Simulation summary

Formula, Symmetry, System, Functional, Remark, Result, experimental value
Cs₂MgPb, Cmcm, "neutral point defect V_Cs, simulation box of 32 atoms", r²SCANh, -, calculated widest gap near the Fermi level 0.209 eV; net spin moment of the cell 1 μB; largest spin moment on one atom 0.119 μB, -
MnO₄Pd, P2₁/c, "neutral point defect Mn_Pd, simulation box of 36 atoms", LC-ωPBE, doubtful, calculated widest gap near the Fermi level 6.479 eV; calculated gap between filled and empty levels 6.479 eV, -
GaI₄Na₃, I4/mmm, "neutral point defect Na_Ga, simulation box of 32 atoms", DD-RSH-CAM, -, calculated widest gap near the Fermi level 3.400 eV; calculated gap between filled and empty levels 3.400 eV, -
SSeSn, I2₁2₁2₁, -, PBEsol, doubtful: it relaxed to a cell whose proportions differ from the given one's by over 8%, calculated widest gap near the Fermi level 1.352 eV; calculated gap between filled and empty levels 1.352 eV, "SSeSn (alloy, P-3m1): band gap = 1.59 eV (nanostructure, diffuse reflectance)"
CaGeO₅Ti, C2/c, "point defect Ga_Ge, 1 out of 4", HSE06, -, calculated widest gap near the Fermi level 3.419 eV; calculated gap between filled and empty levels 0.081 eV; net spin moment of the cell 1 μB; largest spin moment on one atom 0.337 μB, -
Pb2Cd2S3Te, Pm, -, HSE06, -, calculated widest gap near the Fermi level 1.638 eV; calculated gap between filled and empty levels 1.638 eV, -
AsGa₄P₂Sb, P222₁, "point defect N_P (site 1 of 2), 1 out of 8", HISS, doubtful, calculated widest gap near the Fermi level 0.700 eV, -
CsGdS₂, P6₃/mmc, "point defect Bi_S, 1 out of 16", r2SCAN, "doubtful: the run may have ended in a false, metastable or unconverged electronic or spin state", calculated widest gap near the Fermi level 0.974 eV, -
As₃Ga₄InP₂, I4̄m2, "point defect Pb_Ga (next to 4 As), 1 out of 20", HSE06, -, calculated widest gap near the Fermi level 1.089 eV; calculated gap between filled and empty levels 0.000 eV, -
Al₂As₄Ga₅P₃, P1, "point defect Ge_Al (next to 4 As), 1 out of 4", PBEsol+D3(BJ), -, calculated widest gap near the Fermi level 0.870 eV; calculated gap between filled and empty levels 0.000 eV, -
AlGa₄InSb₆, Pm, "point defect Ge_Al, 1 out of 4", HSE06, -, calculated widest gap near the Fermi level 0.480 eV; calculated gap between filled and empty levels 0.000 eV, -
Al₄AsGa₄P₇, P1, "neutral point defect Al_Ga (site 2 of 4), simulation box of 32 atoms", HSE06, -, calculated widest gap near the Fermi level 2.218 eV; calculated gap between filled and empty levels 2.218 eV, -
layered LiNbO₂, -, "point defect Al_Li, 1 out of 8", r2SCAN, -, calculated widest gap near the Fermi level 1.518 eV; calculated gap between filled and empty levels 0.000 eV, -
InAlPSb, P1, "neutral In vacancy (site 2 of 4), 32-atom cell", r2SCAN, "doubtful: the moment doesn't fit the electron count, so bands are partly filled on this k-mesh", calculated widest gap near the Fermi level 0.481 eV; calculated gap between filled and empty levels 0.000 eV, -
RbNaCuAs, P21/m, -, HSE06, -, calculated widest gap near the Fermi level 1.468 eV; calculated gap between filled and empty levels 1.468 eV, -
Br₆K₄Mn, R3̄c, -, DD-r²SCANH, -, calculated widest gap near the Fermi level 6.207 eV; calculated gap between filled and empty levels 6.207 eV; largest spin moment on one atom 4.728 μB, -
Al₄B₃GaN₈, Cm, "neutral point defect Ga_B (site 1 of 3), simulation box of 32 atoms", r²SCAN+D4, -, calculated widest gap near the Fermi level 4.786 eV; calculated gap between filled and empty levels 4.786 eV, -
AuI₄NaO₁₂, P1, -, DD-RSH-CAM, -, calculated widest gap near the Fermi level 5.142 eV; calculated gap between filled and empty levels 5.142 eV, band gap = 2.6 eV
CoIrSiTi, F4̄3m, "point defect As_Si, 1 out of 8", r2SCAN, "not the ground state; doubtful: the moment doesn't fit the electron count, so bands are partly filled on this k-mesh", calculated widest gap near the Fermi level 0.253 eV; calculated gap between filled and empty levels 0.000 eV, -
AgBO₂, I4̄2d, -, HSE06, -, calculated widest gap near the Fermi level 2.882 eV; calculated gap between filled and empty levels 2.882 eV, -
KO₈S₂V, C2/m, -, HSE03, doubtful, calculated widest gap near the Fermi level 2.514 eV, -
rutile TiO2, P42/mnm, -, HSE06, -, calculated widest gap near the Fermi level 3.374 eV; calculated gap between filled and empty levels 3.374 eV, band gap = 3.0 eV (rutile)
K₂ScTe₄Y, P2/m, -, optB88-vdW, -, calculated widest gap near the Fermi level 1.008 eV; calculated gap between filled and empty levels 1.008 eV, -
Ga₂InP₂Sb, Cm, "neutral point defect V_Ga (next to 2 P and 2 Sb), simulation box of 36 atoms", r2SCAN, -, calculated widest gap near the Fermi level 0.389 eV; calculated gap between filled and empty levels 0.000 eV, -
NaCl-type GaN, -, "point defect Al_Ga, 1 out of 27", PBEsol0, -, calculated widest gap near the Fermi level 2.598 eV; calculated gap between filled and empty levels 2.598 eV, "undoped GaN (wurtzite, P63mc): band gap = 3.44 eV (300 K)"
H₃NO₆Sr₂, P6̄2m, "point defect P_N, with 25% phosphorus", sX-LDA, -, calculated widest gap near the Fermi level 4.627 eV; calculated gap between filled and empty levels 4.627 eV, -
O₈Si₃Ti, Pmmm, "neutral point defect V_Si (site 1 of 3), simulation box of 36 atoms", TPSS, "doubtful: the moment doesn't fit the electron count, so bands are partly filled on this k-mesh", calculated widest gap near the Fermi level 1.803 eV; calculated gap between filled and empty levels 0.000 eV, -
Pb₄SeTe₃, Pm, -, MS0, -, calculated widest gap near the Fermi level 0.323 eV; calculated gap between filled and empty levels 0.323 eV, -
AsFO, P2₁, -, DSH, -, calculated widest gap near the Fermi level 6.656 eV; calculated gap between filled and empty levels 6.656 eV, -
WTe2, -, "S substituting for Te in a sheet, 1 in 24", HSE06, -, calculated widest gap near the Fermi level 1.538 eV; calculated gap between filled and empty levels 1.538 eV, -
post-titanite CaGe₂O₅, -, -, GW (G₀W₀@r²SCAN), -, calculated widest gap near the Fermi level 5.491 eV; calculated gap between filled and empty levels 5.491 eV, -
CaTi2O4-type Al₂MgO₄, -, -, r²SCAN+D3(BJ), -, calculated widest gap near the Fermi level 6.202 eV; calculated gap between filled and empty levels 6.202 eV, -